DFT results

| compound | space group | functional | mean atomic volume [Å³/atom] | expt. |
|---|---|---|---|---|
| SrFe2O(PO4)2 | Pnma | r2SCAN+U | 12.5 | - |
| orthorhombic HoCoSi (holmium cobalt silicide) | Pnma, no. 62 | revTPSS | 15.7 | - |
| orthorhombic zinc borate phosphate | Pna2_1, no. 33 | r²SCAN | 10.6 | Zn3(BO3)(PO4) (Cm): volume 10.90 Å³/atom (diffraction) |
| monoclinic barium hexathiodiphosphate(IV) | P2_1/c, no. 14 | r²SCAN | 26.4 | volume 25.44 Å³/atom (diffraction) |
| orthorhombic LiSc2O3 (lithium scandium oxide) | Cmmm, no. 65 | r²SCAN | 10.2 | - |
| orthorhombic YCuSi2 (yttrium copper silicide) | Cmcm, no. 63 | r²SCAN | 16.8 | - |
| orthorhombic NaGe2N3 | Cmc2_1, no. 36 | r²SCAN | 12.2 | - |
| Ga2HfO5 | Cmcm | r²SCAN | 12.0 | - |
| monoclinic Zr6N5 (zirconium nitride) | C2/m, no. 12 | r²SCAN | 13.2 | - |
| orthorhombic Zr2Ti3Ge5O15 | Pmm2, no. 25 | r²SCAN | 13.1 | - |
| tetragonal Zn3BeO4 (zinc beryllium oxide) | I-42m, no. 121 | r²SCAN | 10.3 | - |
| monoclinic AgIrTe4 (silver iridium telluride) | P2_1/c, no. 14 | r²SCAN | 25.6 | - |
| Zn2SiS4 | I-42m | r²SCAN | 20.7 | - |
| tetragonal CaMnC (calcium manganese carbide) | P4/nmm, no. 129 | r²SCAN | 16.4 | - |
| rhombohedral NdB (neodymium boride) | R-3m, no. 166 | r2SCAN+D4 | 19.0 | - |
| LaAu3 | P63/mmc | r²SCAN | 22.7 | - |
| monoclinic Zn31GeO16S16 | C2, no. 5 | r2SCANh | 15.3 | - |
| tetragonal intermetallic LaCuGa3 | P4/nmm, no. 129 | r²SCAN | 19.3 | LaCuGa3 (I4mm): volume 19.17 Å³/atom (293 K, diffraction) |
| monoclinic IrGeAs | P2_1/c, no. 14 | r²SCAN | 17.1 | - |
| orthorhombic BaAu2SiSe4 | C222_1, no. 20 | r2SCAN+rVV10 | 26.6 | - |
| cubic In4SnSe4 (indium tin selenide) | Pa-3, no. 205 | HSE06+D3 | 27.7 | - |
| monoclinic Ba16SbP7O24N8 | Cm, no. 8 | r2SCANh | 16.4 | - |
| orthorhombic BaBiSe3 (barium bismuth selenide) | P2_12_12_1, no. 19 | r2SCAN+rVV10 | 30.3 | volume 30.14 Å³/atom (diffraction) |
| monoclinic Zr2Se2S | C2/m, no. 12 | r²SCAN | 22.2 | - |
| orthorhombic Zr2Ta3Si4 (zirconium tantalum silicide) | Pnma, no. 62 | r²SCAN | 16.5 | - |
| orthorhombic intermetallic LaBi2 | Cmcm, no. 63 | r2SCAN+rVV10 | 32.0 | - |
| CuZn3O(PO4)2 | C2/m | r²SCAN | 11.1 | - |
| monoclinic InGaSnO5 (indium gallium tin oxide) | P2/m, no. 10 | HSE06 | 12.8 | - |
| triclinic Zn7Be8RuS16 (zinc beryllium ruthenium sulfide) | P1, no. 1 | r²SCAN | 17.0 | - |
| monoclinic Hf3SnO8 (hafnium tin oxide) | P2, no. 3 | HSE06 | 12.2 | - |
| rhombohedral NaGdSe2 (sodium gadolinium selenide) | R-3m, no. 166 | r²SCAN | 26.1 | - |
| G-phase Mn6Ni16Si7 | - | r²SCAN | 11.6 | volume 11.96 Å³/atom (diffraction) |